At the DFT (PBEsol) level, trigonal Sn2CuNi in P-3m1, no. 164 shows an electronic DOS in a window of about ±0.4 eV centered on the Fermi energy of 0.407 states/eV per atom.
At the HSE06 hybrid DFT level, a (110)-oriented surface of orthorhombic PdPtFe3Mn in Pmm2, no. 25 (4.3 Å film) shows an electronic DOS in a window of about ±0.2 eV centered on the Fermi energy of 0.357 states/eV per atom, a spin polarization P close to the Fermi level of -22.48 % and a largest atomic spin magnetic moment of 4.304 μ_B.
At the r2SCAN+SOC level, NaPoSe2 in I41/amd shows an electronic DOS in a window of about ±0.2 eV centered on the Fermi energy of 0.240 states/eV per atom.
According to DFT (PBEsol), tetragonal Cu2AuRh in P4/mmm, no. 123 (remark: without LO-TO splitting) has an ω_max(Γ) of 236 cm^-1.
At the PET-OMat-S (machine-learned potential) level, the neutral zirconium vacancy (V_Zr) (site 2 of 4) in orthorhombic Zr5HfN3 in Cmmm, no. 65 (36-atom cell, from the pure elements) shows a formation energy of 3.6 eV.
According to DFT-LDA, a (100)-oriented surface of orthorhombic AgW in Cmme, no. 67 (7.9 Å film) has a workfunction of 4.4 eV.
In the lab, GaAl2N3 (alloy, P63mc) shows a band gap of 4.87 eV (film, optical transmittance and reflectance). At the DFT (PBEsol) level, GaAl2N3 in P31m shows a calculated widest band gap in the vicinity of the Fermi level of 3.329 eV and a calculated energy separation between the highest filled and lowest empty states of 3.329 eV.
At the DFT-LDA level, a (110)-oriented surface of tetragonal Ag3Y2Ba in P4/mmm, no. 123 (7.9 Å film) (remark: doubtful: it includes the strain energy of another functional's geometry) shows a specific surface energy of 1.1 J m⁻².